{"formula": "HfTiN", "sg": "P4/nmm", "xc": "BEEF-vdW", "ΔEf [eV/atom]": -1.18}
{"formula": "Nb8Ti3AlMo4", "sg": "Pm-3m", "xc": "MACE-MPA-0 (machine-learned potential)", "remark": "without LO-TO splitting", "highest phonon wavenumber at q = 0 (without LO–TO splitting) [cm^-1]": 299}
{"formula": "In₄B₃P₇", "sg": "Imm2", "xc": "r²SCAN", "mean atomic volume [Å³/atom]": 18.7}
{"formula": "Na₃NbO₈", "sg": "I-42m", "xc": "vdW-DF3-opt2", "calculated energy gap [eV]": 2.80}
{"formula": "CCl3F3Si", "sg": "C2/m", "case": "at 1.5 GPa", "xc": "HSE06+D3", "distance from Cl to its farthest first-shell neighbor [Å]": 2.002}
{"formula": "MgZnBi4Se8", "sg": "R3m", "xc": "HSE", "crystal density [g/cm³]": 6.311, "mean NN distance [Å]": 2.724, "cell length a [Å]": 8.407, "unit-cell parameter c [Å]": 20.08, "d_avg (Bi site to first-shell neighbours) [Å]": 2.900}
{"formula": "W4SeTe7", "sg": "Pm", "case": "+2.4% uniaxial strain along [100]", "xc": "TASK", "calculated energy gap [eV]": 0.86}
{"formula": "Mn₂IrCo₂PdAl₂", "sg": "P4mm", "xc": "optPBE-vdW", "net spin moment [μ_B/atom]": 1.15}
{"formula": "CsTaN₂O₈", "sg": "C2/m", "xc": "HSE", "mean atomic volume [Å³/atom]": 14.3}
{"formula": "Li₄Sn₂S₅O", "sg": "Cm", "xc": "mBJ", "directionally averaged hole effective mass (harmonic mean) [m_e]": 1.269}
{"formula": "MgAl₂Se₂Te₂", "sg": "C2", "xc": "HSE", "bulk modulus [GPa]": 36}
{"formula": "HgCu₅", "sg": "P-62m", "xc": "HSE", "N(E) within ~0.2 eV of EF [states/eV per atom]": 0.220}
{"formula": "MoTiTe₄", "sg": "P-6m2", "xc": "LDA", "N(E) within ~0.2 eV of EF [states/eV per atom]": 0.364}
{"formula": "V₄CrS₄", "sg": "I4/m", "xc": "optPBE-vdW", "N(E) within ~0.2 eV of EF [states/eV per atom]": 0.711}
{"formula": "ordered Zr₀.₅Ti₀.₅O₂", "sg": "Pmmm", "case": "+2.4% uniaxial strain along [010], other dimensions held", "experimental value": "unstrained Zr0.5Ti0.5O2 (alloy, Pbcn): band gap 3.65 eV (diffuse reflectance at room temperature)", "xc": "GGA-PBEsol", "calculated Eg (direct) [eV]": 1.907}
{"formula": "Cu₂CdSnSe₄", "sg": "Pmm2", "case": "+3% shear strain between [001] and [010]", "xc": "TM", "N(E) within ~0.2 eV of EF [states/eV per atom]": 0.076}
{"formula": "Zr₃HfSe₂Te₆", "sg": "P2/m", "case": "-1.2% biaxial strain in the (010) plane", "xc": "r2SCAN+rVV10", "cell length a [Å]": 9.378, "unit cell dimension b [Å]": 3.957, "unit-cell parameter c [Å]": 9.501, "crystal density [g/cm³]": 6.481, "mean NN distance [Å]": 2.796, "minimum first-shell distance around Te [Å]": 2.856}
{"formula": "Zn₃STe₂", "sg": "C222", "xc": "GGA-PBEsol", "lowest ω_opt(Γ) (< 0 if imaginary) [cm^-1]": 39.67}
{"formula": "Ca₂MnSbO₆", "sg": "C2/m", "case": "+2.4% shear strain between [001] and [010]", "xc": "r2SCAN+rVV10", "remark": "not the ground state", "electron effective mass m* [m_e]": 1.15}
{"formula": "InTeCl", "sg": "C2/m", "xc": "SCAN", "remark": "doubtful: the cells may differ in a second way, such as a distortion that only some of them made, so their differences needn't come from the stated change", "directionally averaged hole effective mass (harmonic mean) [m_e]": 0.801}
{"formula": "AgNiIn₂", "sg": "P3m1", "case": "at 4 GPa", "xc": "PET-OMAD-S (machine-learned potential)", "mean atomic volume [Å³/atom]": 17.7}
{"formula": "K₂SiAs₂", "sg": "Ibam", "xc": "GGA-PBEsol", "electron effective mass m* [m_e]": 0.79}
{"formula": "Y₂ScGaN₄", "sg": "Cmmm", "case": "on the lattice of Y2ScInN4", "xc": "PET-OMAD-S (machine-learned potential)", "bulk modulus [GPa]": 140}
{"formula": "Sc₃Rh₂Pt", "sg": "P4/mmm", "case": "-3% biaxial strain in the (001) plane, other dimensions held", "xc": "v2-sregTM", "remark": "doubtful: the k-mesh, or the interpolation on it, may be too coarse", "N(E) within ~0.2 eV of EF [states/eV per atom]": 0.416}